Calculated properties

Q: What does LDA give for PbTiCl$_6$ (R3)?
A: The volume is 24.8 Å³/atom.

Task: estimate the GW (G₀W₀@PBE) result for PZT 50/50 (Pb$_2$ZrTiO$_6$) (P4mm).
Answer: computed band gap 3.62 eV

Q: What does LDA give for the neutral Ge vacancy ($\mathrm{V_{Ge}}$) in zinc-blende SiGe (32-atom cell) (remark: doubtful: the moment doesn't fit the electron count, so bands are partly filled on this k-mesh)?
A: The net spin moment of the cell is 0.658 μB and the largest spin moment on one atom is 0.103 μB.

Q: What does PBEsol give for a neutral H interstitial in Ga3Sb2As (Imm2) (30-atom cell, from the pure elements)?
A: The formation energy is 1.37 eV.

Q: What does PBEsol give for neutral interstitial Mg ($\mathrm{Mg_{i}}$) in Mg$_4$AlSb (R-3m) (24-atom cell)?
A: The largest shift of a host atom is 0.243 Å.

Q: What does HSE06@PBE give for a (100)-oriented GaAl$_2$P$_3$ surface (I-4m2) (5.8 Å film)?
A: The computed band gap is 1.15 eV.

Q: What does PBEsol give for a (10-10)-oriented WMoGe$_2$ surface (P-3m1) (10.9 Å film)?
A: The density of states within about 0.2 eV of the Fermi level is 0.705 states/eV per atom.

In the lab, MoTe2 (P63/mmc) shows an electron affinity of 4.14 eV (film, 5.6 nm, UPS valence edge combined with the Tauc gap).
Task: estimate the optB88-vdW result for a free-standing 2D crystal of 2H-molybdenum ditelluride (P6$_3$/mmc) (1 layer).
Answer: electron affinity 4.00 eV

Task: estimate the PBE0@PBE result for a free-standing 2D crystal of WSSe (P-3m1) (3 layers) (remark: doubtful).
Answer: ionization energy 5.03 eV

Q: What does HSE06@PBE give for the (010) surface of SnGeTe2 (Cm) (8.5 Å film)?
A: The computed band gap is 0.78 eV.

Task: estimate the LDA result for a free-standing 2D crystal of tungsten ditelluride (WTe$_2$) (Pmn2$_1$) (2 layers).
Answer: density of states within about 0.2 eV of the Fermi level 0.188 states/eV per atom

As measured, bulk BiI3 (R-3) has a smallest direct gap of 1.96 eV (single crystal, spectroscopic ellipsometry).
Q: What does HSE06@PBE give for a free-standing 2D crystal of rhombohedral bismuth triiodide (3 layers)?
A: The computed smallest direct gap is 3.076 eV.

Q: What does PBEsol give for GeSi$_3$O$_8$ (C2/m)?
A: The lattice constant a is 8.487 Å, the lattice constant b is 5.474 Å, the lattice constant c is 4.255 Å and the β of the conventional cell is 90.44 °.

Q: What does PBEsol give for the (010) surface of GeSi2N4 (P21/m) (4.5 Å film)?
A: The mean distance to the nearest neighbour is 1.700 Å, the distance between the film's outermost nuclei is 3.666 Å and the shortest distance between two atoms is 1.616 Å.

Q: What does PBE give for the (111) surface of L12 Ni3Fe (Pm-3m) (4.1 Å film) (remark: doubtful)?
A: The density of states within about 0.2 eV of the Fermi level is 1.196 states/eV per atom.

Q: What does PBEsol give for ScInO$_3$ (R3c)?
A: The volume is 12.1 Å³/atom.

Q: What does PET-OMat-S (machine-learned potential) give for Li$_2$TaNbS$_6$ (R3)?
A: The volume is 19.7 Å³/atom.

Q: What does PBE give for a sheet of NbSe2?
A: The work function is 5.50 eV.

Experiment gives KF (Fm-3m) a volume of 19.11 Å³/atom (diffraction).
Q: What does PET-MAD-S 1.6+D3(BJ) (machine-learned potential) give for rock-salt potassium fluoride?
A: The volume is 18.5 Å³/atom.

Task: estimate the MACE-MPA-0 (machine-learned potential) result for LaSiGeNbO$_8$ (I-4m2).
Answer: elastic constant C44 14.84 GPa, highest zone-centre vibration of the computed cell 830.0 cm⁻¹, energy of mixing from LaSi2NbO8 and LaGe2NbO8 in the I-4m2 structure 5.708 meV/atom, Poisson's ratio (Hill average) 0.385, longitudinal speed of sound in a polycrystal 6.260 km/s and transverse speed of sound in a polycrystal 2.712 km/s

Q: What does HSE06@PBE give for a free-standing 2D crystal of Sb$_4$Se$_3$Te$_3$ (Cm) (2 layers) (remark: doubtful)?
A: The electron affinity is 4.56 eV.

Task: estimate the PBEsol result for a neutral Al-on-As antisite ($\mathrm{Al_{As}}$) (next to 4 In) in In$_2$GaAl$_2$As$_5$ (Cm) (30-atom cell, from the pure elements) (remark: doubtful).
Answer: formation energy 2.12 eV

When Pt (phase not stated) is measured, the mean surface energy is 2.28 J/m² (at melting point).
Task: estimate the PBE result for a (10-10)-oriented hexagonal close-packed platinum surface (7.2 Å film).
Answer: surface energy 1.24 J/m2

Q: What does PBEsol give for Pb substituting for Sn (next to 6 Au) in AuCuSn2 (P-6m2) (1 in 16) (remark: doubtful)?
A: The density of states within about 0.4 eV of the Fermi level is 0.315 states/eV per atom.

Q: What does r²SCAN give for GaAl (R-3m) (remark: doubtful)?
A: The density of states within about 0.4 eV of the Fermi level is 0.353 states/eV per atom.

Q: What does PBE give for a (11-20)-oriented InGaPAs surface (R3m) (8.3 Å film)?
A: The surface energy is 0.49 J/m2.

Q: What does r²SCAN give for the (001) surface of Ge (P43212) (7.2 Å film, hydrogen-capped)?
A: The computed smallest direct gap is 1.784 eV.

Q: What does MACE-MPA-0+D3(BJ) (machine-learned potential) give for MgCdZn2O4 (Pm)?
A: The volume is 13.1 Å³/atom.

Measurements on BaSbO2Cl (Cmcm) find a volume of 20.63 Å³/atom (diffraction).
Task: estimate the MACE-MPA-0 (machine-learned potential) result for BaSbO$_2$Cl (Cmcm).
Answer: volume 21.9 Å³/atom

Task: estimate the PBE result for the (100) surface of HfZrAu4 (C2/m) (13.1 Å film).
Answer: computed band gap 0.00 eV

Q: What does PBEsol give for a (100)-oriented TiNbP$_2$ surface (Imm2) (9.9 Å film)?
A: The density of states within about 0.2 eV of the Fermi level is 0.833 states/eV per atom.

Q: What does PBE give for MnFeNi$_2$ (P4mm)?
A: The net magnetic moment is 1.01 μB/atom.